DFT results

LN-type ZnSnO3 (under uniaxial strain of +1.5% in the [1-100] direction) was studied in PBEsol (remark: doubtful), where its static permittivity equals 17.1.
Within LDA, MoSeTe in P6_3mc, hexagonal is found to have a calculated band gap of 0.00 eV.
Experimentally, Cu (Fm-3m) has a volume of 11.81 Å³/atom (diffraction). Within r2SCAN, Cu in R-3m is found to have a volume of 11.4 Å³ per atom.
SnTi2Te6 in P-31m, trigonal was studied in HSE06+D3(BJ), where its density of states within about 0.2 eV of the Fermi level equals 0.403 states/eV per atom.
CdIn2SiN4 in I-42m, tetragonal was studied in LDA, where its lowest optical phonon at the zone centre (negative if imaginary) equals 120.1 cm⁻¹.
Zr2SiGeO8 in I-4m2, tetragonal was studied in LDA, where its volume equals 11.1 Å³ per atom.
CaLaFe2C2 in Imma, orthorhombic was studied in PET-OMat-S (machine-learned potential), where its volume equals 17.2 Å³ per atom.
Within PBEsol, BaNiSn2 in R-3m, rhombohedral (at the lattice parameters of BaPdSn2) is found to have a calculated band gap of 0.00 eV.
Within r2SCAN, MoCuAl4 in I4/mmm, tetragonal (at the lattice parameters of TiCuAl4) is found to have a resistivity from phonons at 300 K (in the basal plane) of 12.72 μΩ cm, a resistivity from phonons at 300 K (along c) of 10.71 μΩ cm, an electron-phonon coupling constant λ of 0.175 and an electrons' mean free path at 300 K of 22.70 nm.
Within HSE06, Y2IrGa3 in Cm, monoclinic is found to have a density of states within about 0.2 eV of the Fermi level of 0.454 states/eV per atom.
LiFeF6 in P312, trigonal was studied in MACE-MPA-0 (machine-learned potential), where its volume equals 12.6 Å³ per atom.
Within vdW-DF3-opt1, zinc blende InN (-1.5% isotropic strain within the (110) plane) is found to have an energy relative to the unstrained cell of 5.479 meV/atom and a mean in-plane stress, positive in tension of -3.558 GPa.